Computed values

Nb₂SSe₂Te in P3m1, No. 156, 19% unlike-species pairs, P3m1 ordering; r2SCAN+D3(BJ); formation energy: -0.9 eV per atom
Sn2GeSiO8 in I-4; PBE (remark: doubtful: it includes the strain energy of another functional's geometry); formation energy: -1.7 eV per atom
LiBiHf2O6 in I-42m; PBEsol; formation energy: -2.7 eV per atom
CdO₂Zn in P3m1, No. 156; SevenNet-0 (machine-learned potential); formation energy: -1.2 eV per atom
GeO₈Si₃ in P3m1, No. 156; PBEsol; formation energy: -2.5 eV per atom
In6As5N in P31m; LDA; formation energy: -0.2 eV per atom
O₂SSr₃ in P-3m1, No. 164; WC; formation energy: -2.5 eV per atom
CdMg₂O₃ in P3m1, No. 156; MACE-MPA-0 (machine-learned potential); formation energy: -2.2 eV per atom
Nb3VC3Si in P3m1; PBEsol (remark: doubtful: it includes the strain energy of another functional's geometry); formation energy: -0.6 eV per atom
CoRuSi₂ in P4/mmm, No. 123; MACE-MPA-0 (machine-learned potential); formation energy: -0.5 eV per atom
Ge₆Ta₃V₇ in P-62m, No. 189; r²SCAN (remark: doubtful: it includes the strain energy of another functional's geometry); formation energy: -0.4 eV per atom
HfZrGe2O8 in Pmm2; PBE+D3(BJ); formation energy: -2.4 eV per atom
Au₂CaO₄ in I4₁/a, No. 88; MACE-MPA-0 (machine-learned potential); formation energy: -1.2 eV per atom
calcium nitride fluoride in P-3m1, No. 164; LDA; formation energy: -2.4 eV per atom
BaCaO₆Zr₂ in I-42m, No. 121; r²SCAN; formation energy: -3.5 eV per atom
SrSi2 in P4132; MACE-MPA-0 (machine-learned potential); formation energy: -0.4 eV per atom [experimental value: SrSi2 (I41/amd): formation enthalpy -120.9 kJ/mol, or -0.4177 eV/atom (298 K, Knudsen effusion mass spectrometry and weight loss)]
Ge₃Si₅Ta₂W₂ in Pm, No. 6; PBE (remark: doubtful: it includes the strain energy of another functional's geometry); formation energy: -0.2 eV per atom
CaCdPtSn in Amm2, No. 38; PBEsol; formation energy: -0.7 eV per atom
NaReO4 in I41/a; r²SCAN; formation energy: -2.0 eV per atom [experimental value: formation enthalpy -1057.1 kJ/mol, or -1.826 eV/atom (298 K)]
Al₁₀MoNb in R-3, No. 148; PBE (remark: doubtful: it includes the strain energy of another functional's geometry); formation energy: -0.2 eV per atom
Sn2PbSi5 in Cmm2; rSCAN (remark: doubtful: it includes the strain energy of another functional's geometry); formation energy: 0.2 eV per atom
ScAlTa2O8 in P2; PBEsol; formation energy: -3.1 eV per atom
CuGaOSe in P3m1, No. 156; PBEsol; formation energy: -0.6 eV per atom
In2SeS in P-6m2, P-6m2 order with 0% unlike pairs; PET-OMat-S+D3(BJ) (machine-learned potential); formation energy: -0.5 eV per atom
Al₂BaHfO₆ in P4/mmm, No. 123; PBEsol; formation energy: -3.0 eV per atom
BaO₄VZn in I4mm, No. 107; PBEsol (remark: doubtful: it includes the strain energy of another functional's geometry); formation energy: -2.0 eV per atom
GeSi4C5 in R3m; WC (remark: doubtful: it includes the strain energy of another functional's geometry); formation energy: -0.1 eV per atom
W2Ti2SeSTe6 in Pm; MACE-MPA-0 (machine-learned potential) (remark: doubtful: it includes the strain energy of another functional's geometry); formation energy: -0.5 eV per atom
Al₃BSb₄ in Pmm2, No. 25; PBEsol; formation energy: 0.4 eV per atom
As₄GaIn₅P₂ in Cm, No. 8; PBE; formation energy: -0.2 eV per atom
AsCu₃P in Cmme, No. 67; PET-MAD-S 1.6 (machine-learned potential); formation energy: 0.1 eV per atom
O₂PbSn in I-4m2, No. 119; LDA (remark: doubtful: it includes the strain energy of another functional's geometry); formation energy: -1.5 eV per atom